## cubic VNdO3 (Pm-3m)
r²SCAN+rVV10 results
net magnetic moment: 1.00 μB per atom

## orthorhombic tridymite (silicon dioxide) (C222_1), +1% biaxial strain in the (001) plane
HSE06 hybrid DFT results
calculated band gap: 7.26 eV
lab value: unstrained SiO2 (phase not stated): band gap 9.0 eV (indirect)

## ScGaN2 (R-3m), +1% biaxial strain in the (10-10) plane
DFT (PBE) results
static dielectric constant: 63.2

## monoclinic Al3Sc2YN6 (Cm)
DFT (PBEsol) results
density: 4.592 g/cm³
mean distance to the nearest neighbour: 2.091 Å
lattice constant a: 15.91 Å
lattice constant b: 3.077 Å
lattice constant c: 5.380 Å
β of the conventional cell: 109.3 °

## TiWN (P31m)
DFT-LDA results
volume: 11.6 Å³ per atom

## β-trilithium phosphate (Pmn2_1), -0.75% biaxial strain in the (100) plane
DFT (PBE) results
lattice constant a: 6.184 Å
lattice constant b: 5.235 Å
lattice constant c: 4.861 Å
density: 2.444 g/cm³
mean distance to the nearest neighbour: 1.701 Å
shortest distance from P to its first shell of neighbours: 1.557 Å
lab value: Li3PO4 (Pmn21): a = 6.115, b = 5.234, c = 4.845 Å (on the paper's own axes); unstrained Li3PO4 (lithiophosphate, Pmn21): density 2.479 g/cm³ (calculated from lattice constants, X-ray cell)

## monoclinic Hf4Se7Te (Pm), +3% biaxial strain in the (001) plane
PET-OMAD-S+D3(BJ) (machine-learned potential) results
energy relative to the unstrained cell: 14.59 meV/atom
mean in-plane stress, positive in tension: 3.279 GPa

## CsInO2 (P63/mmc), at 8 GPa
r2SCAN meta-GGA results
mean electron effective mass: 0.34 electron masses

## trigonal Al2CuPt2 (P3m1)
MACE-MPA-0 (machine-learned potential) results
remark: without LO-TO splitting
highest zone-center phonon frequency: 327 cm⁻¹

## wurtzite aluminium phosphide, on the lattice of GaP
GW (G0W0@PBE) results
calculated smallest direct gap: 3.320 eV
lab value: unstrained AlP (F-43m): smallest direct gap 3.62 eV

## tetragonal PbTiCa2O6 (P4/mmm)
MACE-MPA-0 (machine-learned potential) results
remark: without LO-TO splitting
highest zone-center phonon frequency: 777 cm⁻¹

## monoclinic Mn4CaEuP4 (P2/m), -0.8% biaxial strain in the (001) plane
DFT (PBE) results
lattice constant a: 6.527 Å
lattice constant b: 3.770 Å
lattice constant c: 6.831 Å
density: 5.292 g/cm³
mean distance to the nearest neighbour: 2.400 Å
shortest distance from Ca to its first shell of neighbours: 2.894 Å